Simulation summary

Ba2ZrTiO6 [Fm-3m] by PBE -> mean electronic relative permittivity 5.635, long-wavelength refractive index (mean over directions) 2.374, birefringence (extraordinary less ordinary index) 0.000
monoclinic InAgI4 [#10] by PBE+D3(BJ) (remark: doubtful) -> mean electronic relative permittivity 6.995, long-wavelength refractive index (mean over directions) 2.645
trigonal Ti2ZrSr2BaO9 [#164] by PBEsol -> mean electronic relative permittivity 5.768, long-wavelength refractive index (mean over directions) 2.402, birefringence (extraordinary less ordinary index) -0.005
trigonal HfSiC2 [#156] by PBEsol (remark: doubtful) -> mean electronic relative permittivity 14.24
Mg4SnGeSi2N8 [P1] by r2SCAN -> mean electronic relative permittivity 4.553, long-wavelength refractive index (mean over directions) 2.134
cubic Al4SbAs3 [#215] by PBEsol (remark: doubtful) -> mean electronic relative permittivity 10.68
wurtzite GaN [#186] by PBEsol -> mean electronic relative permittivity 5.906, long-wavelength refractive index (mean over directions) 2.430 [experiment: electronic permittivity = 5.35, refractive index = 2.6 (near the band-gap wavelength)]
cubic Sn3SiC4 [#215] by PBEsol -> mean electronic relative permittivity 9.267, long-wavelength refractive index (mean over directions) 3.044, birefringence (extraordinary less ordinary index) 0.000
rhombohedral Ge3Si3N8 [#166] by PBE -> mean electronic relative permittivity 6.144, long-wavelength refractive index (mean over directions) 2.479
tetragonal TaAlO4 [#109] by PBEsol -> mean electronic relative permittivity 4.746, long-wavelength refractive index (mean over directions) 2.179, birefringence (extraordinary less ordinary index) 0.027
orthorhombic RbO [#71] by PBEsol -> mean electronic relative permittivity 2.772, long-wavelength refractive index (mean over directions) 1.665
orthorhombic TiZrHfSiO8 [#44] by PBEsol -> mean electronic relative permittivity 5.393, long-wavelength refractive index (mean over directions) 2.322
rock salt LiF by PBE -> mean electronic relative permittivity 2.050, long-wavelength refractive index (mean over directions) 1.432, birefringence (extraordinary less ordinary index) 0.000 [experiment: electronic permittivity = 1.9 (cubic), refractive index = 1.39 (at 580 nm)]
Rb2SnBr3Cl3 [Fmm2] by PBE -> mean electronic relative permittivity 2.978, long-wavelength refractive index (mean over directions) 1.726
monoclinic PtPdRb4C4 [#12] by PBE -> mean electronic relative permittivity 5.705, long-wavelength refractive index (mean over directions) 2.389
orthorhombic CdNa2SiO4 [#25] by PBEsol (remark: doubtful) -> mean electronic relative permittivity 4.086, long-wavelength refractive index (mean over directions) 2.021
wurtzite AlN [#186] by PBE -> mean electronic relative permittivity 4.542, long-wavelength refractive index (mean over directions) 2.131, birefringence (extraordinary less ordinary index) 0.052 [experiment: electronic permittivity = 4.6, refractive index = 2.1 (wurtzite, at 555 nm, 300 K)]
orthorhombic SnSiO4 [#20] by PBEsol -> mean electronic relative permittivity 2.819, long-wavelength refractive index (mean over directions) 1.679
tetragonal K3CsI2Br2 [#139] by PBE -> mean electronic relative permittivity 2.614, long-wavelength refractive index (mean over directions) 1.617, birefringence (extraordinary less ordinary index) -0.009
zinc blende AlAs [#216] by PBE -> mean electronic relative permittivity 9.529, long-wavelength refractive index (mean over directions) 3.087, birefringence (extraordinary less ordinary index) 0.000 [experiment: electronic permittivity = 8.2 (zinc-blende), refractive index = 2.95 (at 850 nm)]
cubic Na8Se3S [#221] by PBEsol -> mean electronic relative permittivity 3.868, long-wavelength refractive index (mean over directions) 1.967, birefringence (extraordinary less ordinary index) 0.000
Cs3KCl4 [Pm-3m] by PBE -> mean electronic relative permittivity 2.347, long-wavelength refractive index (mean over directions) 1.532, birefringence (extraordinary less ordinary index) 0.000
orthorhombic Ti2SiGeO8 [#71] by PBEsol (remark: doubtful) -> mean electronic relative permittivity 5.846, long-wavelength refractive index (mean over directions) 2.418
zinc blende ZnSe [#216] by PBEsol (remark: doubtful) -> mean electronic relative permittivity 7.513, long-wavelength refractive index (mean over directions) 2.741 [experiment: electronic permittivity = 5.9, refractive index = 2.62]